Crystal & Symmetry & experiment & Method & Atomic volume [Å³/atom] \\
\hline
CsSnI3 & P4/mbm & CsSnI3 (Pnma): volume 43.59 Å³/atom (300 K, diffraction) & r2SCAN meta-GGA & 47.6 \\
W3TlO9 & P6mm & - & PET-OMat-S (machine-learned potential) & 14.7 \\